Computed values

| compound | space group | case | functional | remark | highest zone-center phonon frequency [cm⁻¹] | measured |
|---|---|---|---|---|---|---|
| tetragonal IrCuAl₂ | No. 123 | - | DFT (PBE) | without LO-TO splitting | 380 | - |
| L12 ScGa3 | Pm-3m | - | DFT (PBEsol) | without LO-TO splitting | 270 | - |
| monoclinic ScGaAl₂N₄ | No. 10 | - | PET-MAD-S 1.6 (machine-learned potential) | without LO-TO splitting | 755 | - |
| cubic BaTiO₃ | - | (001) biaxial strain, ε = -1.5% | DFT (PBEsol) | without LO-TO splitting | 487 | unstrained BaTiO3 (P4mm): highest zone-centre phonon 515 cm⁻¹ (single crystal, Raman) |
| orthorhombic NbAlCoNi | No. 47 | constrained to the NbRuCoNi lattice | DFT (PBEsol) | without LO-TO splitting | 433 | - |
| wurtzite GaAs | No. 186 | -2.4% strain applied along the [1-100] axis | PBEsol+D3(BJ) | without LO-TO splitting | 282 | GaAs (P63mc): highest zone-centre phonon 267 cm⁻¹ (nanostructure, Raman scattering at room temperature) |
| rock salt NaH | - | - | DFT (PBEsol) | without LO-TO splitting | 520 | highest zone-centre phonon 500.3 cm⁻¹ (powder, zone-centre TO phonon) |
| BiSb | R3m | +1.5% uniaxial strain along [0001] | DFT (PBEsol) | without LO-TO splitting | 126 | - |
| tetragonal LaIrGe₃ | No. 107 | at 2 GPa | DFT (PBE) | without LO-TO splitting | 254 | - |
| wurtzite AlN | - | - | PET-OMat-S (machine-learned potential) | without LO-TO splitting | 704 | AlN (F-43m): highest zone-centre phonon 646 cm⁻¹ (film, infrared spectroscopic ellipsometry) |
| ScNbO4 | P21 | - | SevenNet-l3i5 (machine-learned potential) | without LO-TO splitting | 760 | - |
| AuCl | P42/ncm | - | vdW-DF-C09 | without LO-TO splitting | 341 | - |
| trigonal TiTa₂WCo₈ | No. 156 | - | MACE-MPA-0 (machine-learned potential) | without LO-TO splitting | 336 | - |
| tetragonal Pt₆GeSb | No. 107 | - | PET-OMAD-S (machine-learned potential) | without LO-TO splitting | 180 | - |
| trigonal NiRu₂ | No. 164 | - | DFT-LDA | without LO-TO splitting | 266 | - |
| tetragonal Sn₂HfZrO₆ | No. 123 | - | MACE-MPA-0 (machine-learned potential) | without LO-TO splitting | 745 | - |
| CdF₂ | - | freestanding sheet, +0.8% uniaxial strain along the shortest lattice vector | r2SCAN meta-GGA | without LO-TO splitting | 323 | - |
| rhombohedral TiTaW₂Mo₄ | No. 166 | - | SevenNet-0 (machine-learned potential) | without LO-TO splitting | 227 | - |
| cubic NbO | No. 221 | - | DFT (PBE) | without LO-TO splitting | 482 | - |
| hexagonal ZnTe | No. 186 | - | r2SCAN meta-GGA | without LO-TO splitting | 195 | ZnTe (F-43m): highest zone-centre phonon 176.8 cm⁻¹ (inelastic neutron scattering at room temperature) |
| Si3As4 | P31c | - | DFT (PBEsol) | without LO-TO splitting | 418 | - |
| Mg2SSe | P-4m2 | -1.6% uniaxial strain along [001] | DFT (PBEsol) | without LO-TO splitting | 325 | - |
| rhombohedral LaTiAl₂O₆ | No. 155 | constrained to the LaYAl₂O₆ lattice | DFT (PBE) | without LO-TO splitting | 703 | - |
| cubic Rb₂AgInF₆ | No. 225 | constrained to the Cs₂AgInF₆ lattice | DFT (PBEsol) | without LO-TO splitting | 473 | - |